| formula | symmetry | system | experiment | functional | remark | computed lowest direct bandgap [eV] |
|---|---|---|---|---|---|---|
| Mg₂AsI | P3m1 | - | - | PBEsol | - | 1.548 |
| 4H-GaSe | - | - | GaSe (P63mc): band gap 3.5 eV (film, 1 layer, 77 K, scanning tunnelling spectroscopy) | LDA | - | 0.548 |
| GaAl₃N₄ (112̄0) surface | P3m1 | 6.3 Å thick | Al0.75Ga0.25N (alloy, wurtzite, P63mc): band gap 5.25 eV (film, 300 K, deep-UV photoluminescence) | PBE0@PBE | - | 4.494 |
| Al5P2As2Sb | Imm2 | (010) surface, 8.1 Å film | - | LDA | - | 1.034 |
| Pb₃Sn₂S₅ | C2/m | - | - | SCAN | doubtful: the gap is so narrow that the bands may be crossed or inverted | 0.117 |
| zincblende SnC (1 1 0) surface | - | 7.2 Å thick hydrogen-passivated film | - | HSE06@PBE | - | 2.864 |
| Li₂HfN₂ (101̄1) surface | P3̄m1 | 10.0 Å thick | - | PBE0@PBE | - | 3.044 |
| Ge₂Sc₂Se₂Te₃ (0 1 0) surface | Cm | 8.5 Å thick | - | HSE06 | - | 1.684 |
| WSSe | C2/m | - | WSSe (alloy, P63/mmc): optical gap 1.77 eV (1 layer, micro-photoluminescence peak) | HSE06@PBE | - | 1.843 |
| CdZnS2 | P3m1 | (11-20) surface, 5.9 Å film | - | HSE06@PBE | - | 3.265 |
| CdCl₂ | R3̄m | two-dimensional structure, 4-layer | bulk CdCl2 (R-3m): band gap 6.4 eV (single crystal, near-normal-incidence reflectance) | HSE06@PBE | - | 4.894 |
| GeSiO₄ (1 0 0) surface | P4̄2₁m | 4.3 Å thick | - | vdW-DF-C09 | - | 3.106 |